Calculated properties

[PET-OMAD-S (machine-learned potential)] tetragonal BaSrHf2O6 [P4/mmm], -1.5% isotropic strain within the (001) plane: volume = 14 Å^3/atom
[PBE] cubic copper [P4132]: mean density of states in a window of roughly ±0.4 eV centred on EF = 0.340 states/eV per atom
[PBEsol] hexagonal RuCo3 [P-6m2]: ρ = 10.29 g/cm3, mean nearest-neighbour (NN) spacing = 2.451 Å, a = 2.553 Å, unit-cell edge length c = 7.947 Å, mean distance between the ruthenium site and the 12 closest atoms = 2.536 Å
[PBE] NiAs-type titanium monoarsenide, +0.8% isotropic strain within the (0001) plane: mean density of states in a window of roughly ±0.2 eV centred on EF = 0.829 states/eV per atom, average vF = 2.850 10⁵ m/s, strain energy = 1.048 meV per atom, avg. in-plane stress (+ = tension) = 1.089 GPa
[PBE+D3(BJ)] trigonal zirconium titanate [P-3m1]: computed band gap = 2.3 eV [experimental value: ZrTiO4 (alloy, Pbcn): band gap = 3.65 eV (diffuse reflectance at room temperature)]
[rev-vdW-DF2] CdSnO2 [P4/nmm]: a = 4.174 Å, unit-cell edge length c = 8.217 Å, ρ = 6.103 g/cm3, mean nearest-neighbour (NN) spacing = 2.266 Å
[HSE06@PBE] orthorhombic LiCaN [Pnma]: computed lowest direct band-gap energy E_dir = 2.548 eV
[PET-OMAD-S (machine-learned potential)] hexagonal BaAu5 [P6/mmm]: E_f = -0.4 eV/atom